First-principles data

formula; space group; case; functional; remark; result; measured
β-zinc molybdate; -; Si_Zn center, 1 in 4; HSE06; -; "calculated widest gap near the Fermi level 1.673 eV; calculated gap between filled and empty levels 1.673 eV"; undoped ZnMoO4 (wolframite, P2/c): band gap 3.22 eV
monoclinic Ag2AuGaF6; C2/m; neutral Cu_i center, 30-atom cell; HSE06; -; "calculated widest gap near the Fermi level 1.374 eV; calculated gap between filled and empty levels 1.374 eV; net spin moment of the cell 1 μB; largest spin moment on one atom 0.518 μB"; -
K3NaZn2Sn2; Pm; Cs substituting for K (site 3 of 3), 1 in 12; r²SCAN+rVV10; -; "calculated widest gap near the Fermi level 0.342 eV; calculated gap between filled and empty levels 0.342 eV"; -
orthorhombic Cd2Zn4S3Se3; Pmm2; As_Se center (site 2 of 3), 1 in 6; PBEsol+D3; -; "calculated widest gap near the Fermi level 0.938 eV; calculated gap between filled and empty levels 0.000 eV"; -
CsScHgF6; P312; -; DD-r²SCANH; -; "calculated widest gap near the Fermi level 8.863 eV; calculated gap between filled and empty levels 8.863 eV"; -
rhombohedral LiSbS2; R-3; Zn_Li center, 8.33% Zn; r²SCAN+D4; -; "calculated widest gap near the Fermi level 1.250 eV; calculated gap between filled and empty levels 0.000 eV"; -
chalcopyrite-type CuPN2; -; -; r²SCAN+D3(BJ)-ATM; -; "calculated widest gap near the Fermi level 2.126 eV; calculated gap between filled and empty levels 2.126 eV"; -
tetragonal Cs3CdCl5; I4/mcm; neutral V_Cd center, 36-atom cell; HSE06; doubtful; calculated widest gap near the Fermi level 2.360 eV; -
InAlO3; R3; Zn substituting for Al (site 2 of 2), 1 in 8; PBE0; -; "calculated widest gap near the Fermi level 3.417 eV; net spin moment of the cell 1 μB; largest spin moment on one atom 0.158 μB"; -
tetragonal barium indate (Ba2In2O5); P4/mmm; -; LDA; -; "calculated widest gap near the Fermi level 0.221 eV; calculated gap between filled and empty levels 0.221 eV"; Ba2In2O5 (Ima2): optical gap 2.94 eV (at an unstated temperature, by diffuse reflectance spectroscopy, on a polycrystal)
tetragonal K2TeBr4I2; I4/m; -; HSE06; -; "calculated widest gap near the Fermi level 2.405 eV; calculated gap between filled and empty levels 2.405 eV"; -
TiGa6AlAs8; P1; close pair; HISS; -; "calculated widest gap near the Fermi level 1.075 eV; calculated gap between filled and empty levels 1.075 eV; net spin moment of the cell 2 μB; largest spin moment on one atom 0.928 μB"; -